With GGA-PBE, we obtain for Pd2CaP2 in I4/mmm, no. 139 (remark: without LO-TO splitting) a highest Γ-point phonon frequency of 430 1/cm. Calculations on MoSSe in P-6m2 with SevenNet-0+D3(BJ) (machine-learned potential) (remark: without LO-TO splitting) yield a highest Γ-point phonon frequency of 436 1/cm. Experimentally, MoSSe (P3m1) has a highest zone-centre phonon of 442 cm⁻¹ (film, 1 layer, 10 K, Raman). Calculations on AlSb in F-43m with GGA-PBE yield a calculated bandgap of 1.31 eV. Experiment gives it a band gap of 1.68 eV (27 K). Calculations on RbKCo2F6 in P4/mmm with PBE+U yield a net spin moment of 0.00 μB per atom.